Computed values

(10-10) PtSeTe surface (P-3m1, #164), 13.6 Å film by r2SCAN => vacuum work function 5.17 eV
MoGeSi (I4mm), As substituting for Ge, 1 in 9 by PBE => density of electronic states g(E) within roughly 0.4 eV on either side of the Fermi level 0.215 states/eV per atom
(1 1 0) NaH surface (Fm-3m, #225), 8.5 Å film by revPBE+D3 (remark: doubtful: it includes the strain energy of another functional's geometry) => γ_surf 0.76 J/m2
Co2Al5 (C2/m) by MACE-MPA-0 (machine-learned potential) => formation energy per atom -0.30 eV/atom; vs experimental value: Co2Al5 (P63/mmc): formation enthalpy = -290 kJ/mol (experimental value quoted from de Boer et al.)
MgZnO2 (P3m1), neutral Zn vacancy (site 1 of 2), 32-atom cell by PBE => mean radial displacement of the defect's first coordination shell (positive outward) 0.193 Å, maximum displacement of a host atom from its unrelaxed position 0.254 Å
(1 1 0) B2 TiRu surface, 13.1 Å film by PBEsol => vacuum work function 4.55 eV
Ni2O3 (R-3c), (0001) surface, 8.8 Å film by LDA => vacuum work function 5.70 eV
In2Ga2Sb3P (R3m, #160) by SevenNet-l3i5 (machine-learned potential) => formation energy per atom -0.15 eV/atom